intermetallic W3Mo3Al2 in Pmm2, no. 25 by PBEsol -> incompressibility 254 GPa
intermetallic TaNiCuZn in F-43m, no. 216, Co atom occupying a Zn lattice site, 1 of 8 replaced by r2SCAN+rVV10 -> density of states N(E) averaged over approximately EF ± 0.4 eV 0.485 states/eV per atom, spin polarization ratio near the Fermi energy -0.36 %, net spin magnetisation per cell 1.623 Bohr magnetons, maximum atom-resolved spin moment 1.940 Bohr magnetons
(10-11)-oriented intermetallic PtCu6 surface in R-3m, no. 166, 6.9 Å slab by r2SCAN -> density of states N(E) averaged over approximately EF ± 0.2 eV 0.309 states/eV per atom
MgSO4 in I-4, no. 82 by PBEsol -> volume 17 Å³/atom; vs experiment: MgSO4 (Pnma): volume = 11.35 Å³/atom (293 K, diffraction)
intermetallic LaPd4AlIn in I-4m2, no. 119 by LDA (remark: doubtful: it includes the strain energy of another functional's geometry) -> mixing enthalpy with respect to I4/mmm LaPd4In2 and I4/mmm LaPd4Al2 10.3 meV per atom
RaSb2O6 in P-31m, no. 162 by LDA -> CBM effective mass 0.37 m_0
TmAu2 in I4/mmm, (001) surface, 9.0 Å film by PBEsol+SOC -> E_vac − EF 4.6 eV
In3Al3P5Sb in Cm, no. 8, neutral Sb-on-In antisite defect (site 1 of 3), pure-element reservoirs, 36-atom supercell by TPSS (remark: doubtful: it includes the strain energy of another functional's geometry) -> formation energy E_f 1.7 eV
ruthenium silicide Ru2Si in Pnma, no. 62 by BEEF-vdW -> volume 13 Å³/atom
intermetallic Mg3TiRh4 in P4/mmm, no. 123, Pd atom occupying a Rh lattice site, 1 of 16 replaced by WC (remark: doubtful: it includes the strain energy of another functional's geometry) -> substitutional energy -0.4 eV
1T-TiSSe, atomically thin sheet, layer count 2 by r2SCAN+D3(BJ) -> E_vac − EF 5.6 eV
nickel silicide Ni5Si in P-62m, no. 189, (10-10) slab, 11.0 Å slab by PBEsol -> surface energy per unit area 2.8 J/m2
thallium iodide TlI3 in Pnma, no. 62, (001) slab, 9.6 Å slab by HSE06 -> VBM depth below vacuum 6.8 eV
HfSeTe in Pm, no. 6, atomically thin sheet, layer count 2 by HSE06+D3(BJ) (remark: doubtful) -> computed VBM–CBM gap 0.4 eV
UWO4F4, atomically thin sheet by HISS -> VBM depth below vacuum 9.9 eV
calcium bismuth sulfide CaBi2S4, neutral Bi vacancy in a sheet, supercell size: 28 atoms by WC -> net spin magnetisation per cell 1 Bohr magnetons, maximum atom-resolved spin moment 0.236 Bohr magnetons
intermetallic Hf7TiMo6 in Pm, no. 6 by PET-MAD-S 1.6 (machine-learned potential) -> volume 18 Å³/atom
RhClI2 in C2/m, sheet, 2 layers by HSE12s -> CBM effective mass 1.53 m_0
HgZn3S3Se in R3m, no. 160 by r2SCAN+SOC -> CBM effective mass 0.14 m_0
Sc5Ni2Sn in Fmmm, neutral Ni-on-Sn antisite, 32-atom cell by HSE06 -> density of states N(E) averaged over approximately EF ± 0.4 eV 0.868 states/eV per atom
SnGe5Se3Te3 in Cm by MACE-MPA-0 (machine-learned potential) -> G_Hill 13.02 GPa, VRH-averaged elastic modulus E 33.60 GPa, νH 0.290
Al2SSe2 in I4_1md, no. 109, neutral Al vacancy, supercell size: 30 atoms by r2SCAN -> mean radial shift ⟨Δr⟩ of the defect's first neighbours (negative if inward) -0.303 Å, greatest distance moved by any host atom 0.997 Å
Zn8Se3Te5 in Cm, no. 8, Bi atom occupying a Te lattice site (site 5 of 5), x_Bi = 20% by HSE06 -> computed HOMO-LUMO gap 0.000 eV
chromium cobalt arsenide CrCo5As in P4/mmm, no. 123, Ni atom occupying a Co lattice site (12-fold site), 1 of 20 replaced by r2SCAN (remark: doubtful) -> lattice parameter along the a axis 3.632 Å, c lattice constant 6.186 Å, average nearest-neighbor distance at the 12-coordinate dopant site 2.492 Å, volume change per atom -0.212 %
In3AlP3As in Pmm2, neutral As vacancy, 32-atom cell, from the pure elements by PBEsol -> formation energy E_f 2.2 eV
BaPbTiSnO6 in Pmmm, no. 47 by SevenNet-l3i5+D3(BJ) (machine-learned potential) -> volume 13 Å³/atom
La2RhNi3Si4 in P-4m2, neutral Si vacancy (site 1 of 3), 30-atom cell, from the pure elements by r2SCAN+rVV10 -> formation energy E_f 2.4 eV
calcium zinc aluminum silicide CaZn2AlSi in I-4m2, no. 119 by PBEsol (remark: without LO-TO splitting) -> highest-frequency Γ mode without LO–TO splitting 272 1/cm
intermetallic Co3Ag2Cu3 in Cm, no. 8, neutral Co-on-Ag antisite defect (site 2 of 2), supercell size: 24 atoms by HSE06 (remark: doubtful: the cells may be in different spin or electronic states, so their differences needn't come from the stated change) -> spin polarization ratio near the Fermi energy -17.76 %, net spin magnetisation per cell 20.23 Bohr magnetons, maximum atom-resolved spin moment 2.291 Bohr magnetons
KAgReBr3Cl3 in P1, no. 1 by r2SCAN -> net spin moment 0.3 Bohr magnetons per atom
orthorhombic RuB2, Ge atom occupying a Ru lattice site, 1 of 8 replaced by PBEsol -> substitutional energy 4.4 eV
intermetallic SrAu11Cu in P-1, no. 2 by HSE06 (remark: doubtful) -> density of states N(E) averaged over approximately EF ± 0.4 eV 0.207 states/eV per atom